First-principles data

- InOF (P21/c), on the lattice of ScOF: HSE06 computed minimum direct band gap 2.981 eV
- MgCd5Te6 (R3): r2SCAN0 computed minimum direct band gap 2.768 eV
- InAl2N3 (Imm2), (001) in-plane biaxial strain of +1.2%: SCAN+rVV10 computed minimum direct band gap 2.201 eV
- K2NiF4-type Rb2ZnF4: WC computed minimum direct band gap 5.579 eV
- ordered Mg0.25Hg0.75S0.25Se0.5Te0.25 (Cm), (100) in-plane biaxial strain of +2.4%: HSE06 computed minimum direct band gap 0.650 eV, E(ε) − E(0) 8.903 meV atom⁻¹, average in-plane stress (tensile positive) 2.033 GPa
- CoBr3 (C2/m): r²SCAN computed minimum direct band gap 1.434 eV
- ordered Ga0.4Al0.6N (R3m), at a pressure of 2 GPa: revPBE0 computed minimum direct band gap 5.038 eV; vs measured: Ga0.4Al0.6N (alloy, P63mc): band gap 5.0 eV (film, 10 K, band-edge photoluminescence peak)
- BeZn5Se6 (P3m1): HSE06 computed minimum direct band gap 2.644 eV, hole conductivity effective mass (directional harmonic mean) 0.376 m₀
- Cd2PbSTe2 (P3m1), at the lattice parameters of Cd2HgSTe2: LDA (VWN) computed minimum direct band gap 0.978 eV
- ordered GaP0.6Sb0.4 (R3m), uniaxial [11-20] strain of -0.8%: HSE06 computed minimum direct band gap 0.380 eV, E(ε) − E(0) 0.721 meV atom⁻¹, axial stress under uniaxial loading (tensile positive) -1.181 GPa
- ordered Mg0.25Zn0.75Te (Amm2): PBEsol computed minimum direct band gap 1.397 eV; vs measured: Mg0.25Zn0.75Te (alloy, F-43m): band gap 2.4 eV (UV-vis-NIR transmittance)
- chalcostibite CuSbS2, uniaxial [001] strain of -1%: r2SCAN+rVV10 computed minimum direct band gap 1.004 eV; vs measured: unstrained CuSbS2 (Pnma): smallest direct gap 1.6 eV (300 K, optical absorption)
- Pb6S3SeTe2 (C2/m): HSE06 computed minimum direct band gap 0.936 eV
- Zr3N4 (R-3m), biaxially strained by +1.6% in the (0001) plane, cell otherwise fixed: PBEsol computed minimum direct band gap 1.026 eV; vs measured: unstrained Zr3N4 (cubic Th3P4 type, I-43d): band gap 1.6 eV (direct; spectroscopy combined with theory, soft X-ray spectroscopy)
- BaAgP (P-6m2), -4.5% uniaxial strain along [0001], other dimensions held: M06 computed minimum direct band gap 2.210 eV
- AgBO2 (C2/c): HSE06 computed minimum direct band gap 3.291 eV, hole conductivity effective mass (directional harmonic mean) 1.816 m₀
- Ag3VS3Se (R3m): r2SCANh+SOC computed minimum direct band gap 1.710 eV
- Rb2AuCl (R3m): r²SCAN computed minimum direct band gap 3.240 eV
- Si2SnGe (Cc), +2% uniaxial strain along [001]: HSEsol computed minimum direct band gap 1.008 eV, E(ε) − E(0) 3.891 meV atom⁻¹, axial stress under uniaxial loading (tensile positive) 2.657 GPa
- YWN3 (Pmc21): r²SCAN computed minimum direct band gap 2.306 eV
- Rb3Br2Cl (Cmcm): PBEsol computed minimum direct band gap 4.293 eV
- MgAs2 (I4_122), sheared by +3.6% between the [110] and [001] axes: DSH computed minimum direct band gap 1.526 eV
- KTlPb2Cl6 (R3), +2% biaxial strain in the (10-10) plane: HSE06 computed minimum direct band gap 3.868 eV
- Ba2LaTaO6 (C2/m): DD-RSH-CAM computed minimum direct band gap 6.366 eV